Calculated properties

formula & symmetry & system & method & atomic volume [Å^3/atom] & observed \\
\hline
trigonal TiSiC2 & No. 156 & - & PET-MAD-S 1.6 (machine-learned potential) & 11.6 & - \\
tetragonal SnSi2C3 & No. 119 & (001) plane strained biaxially by +1.2% & DFT (LDA) & 11.8 & - \\
tetragonal Ba2TiSnO6 & No. 123 & +2.4% strain applied along the [001] axis & rigid-ion Morse (force field) & 13.5 & - \\
TiS2 & P-3m1 & - & PBE+D3(BJ) & 17.9 & volume = 19.14 Å³/atom (diffraction) \\
orthorhombic MnFe2Co & No. 71 & - & DFT-PBEsol & 10.8 & - \\
tetragonal Ag6InSn & No. 123 & - & DFT-PBE & 19.2 & - \\
Fe2Co3Ni3 & P4mm & -0.5% uniaxial strain along [001] & EAM (force field) & 11.2 & - \\
monoclinic Sn2GeSi5 & No. 8 & - & DFT-r2SCAN & 23.7 & - \\
monoclinic Pb4SSeTe2 & No. 12 & - & PET-OMat-S (machine-learned potential) & 31.9 & - \\
wurtzite CdTe & No. 186 & (0001) plane strained biaxially by +2% & Stillinger-Weber (force field) & 35.4 & unstrained CdTe (F-43m): volume = 34.01 Å³/atom (diffraction) \\
hexagonal Ir4GeSi & No. 187 & - & DFT-PBE & 14.3 & - \\
trigonal Pb3S2Se & No. 164 & - & WC & 27.0 & - \\
Li3Bi & P63/mmc & - & PET-OMat-S+D3(BJ) (machine-learned potential) & 19.5 & - \\
trigonal Ge2Y2Te5 & No. 164 & (0001) plane strained biaxially by +0.75% & DFT (LDA) & 29.7 & - \\
trigonal ZrSe2 & No. 164 & - & r2SCAN+rVV10 & 25.7 & - \\
monoclinic GeSnO4 & No. 14 & (001) plane strained biaxially by +1.6% & DFT-PBE & 11.3 & - \\
cubic Ba2ZrTiO6 & No. 225 & - & DFT-PBE & 14.0 & - \\
hexagonal La2O3 & No. 164 & - & DFT-PBEsol & 16.0 & La2O3 (Ia-3): volume = 18.62 Å³/atom (diffraction) \\
CdSnO2 & P4mm & - & vdW-DF-cx & 16.9 & - \\
monoclinic W4As3Te2Cl3 & No. 6 & - & PBE+D3(BJ) & 21.4 & - \\
LaNiZn2 & Cmmm & +2.4% uniaxial strain along [010] & MACE-MPA-0 (machine-learned potential) & 20.0 & - \\
cubic Cu3AgBr4 & No. 215 & - & DFT-r2SCAN & 24.4 & - \\
rhombohedral BiSb3Te6 & No. 160 & - & PBE+D3(BJ) & 32.0 & - \\
orthorhombic BN & No. 42 & (010) plane strained biaxially by +1.5% & DFT (LDA) & 9.0 & unstrained BN (F-43m): volume = 5.91 Å³/atom (diffraction) \\
cubic Sn3SiC4 & No. 215 & (001) plane strained biaxially by -1.2% & optB86b-vdW & 14.5 & - \\
K3RbSeTe4 & Ima2 & - & DFT-PBE & 43.4 & - \\
14H-SiC & - & - & MACE-MPA-0 (machine-learned potential) & 10.6 & volume = 10.35 Å³/atom (diffraction) \\
CaH12O6Br2 & P321 & - & MACE-MPA-0 (machine-learned potential) & 11.3 & volume = 11.04 Å³/atom (diffraction) \\
rhombohedral InGaAl2O6 & No. 146 & at a pressure of 2 GPa & DFT-PBE & 10.0 & - \\
tetragonal ScGaN2 & No. 115 & - & DFT-PBE & 13.2 & - \\
Co3PdFe2 & P3m1 & - & DFT-PBEsol & 11.6 & - \\
InAl5Sb6 & P31m & -1.2% biaxial strain in the (10-10) plane & MACE-MPA-0+D3(BJ) (machine-learned potential) & 29.4 & - \\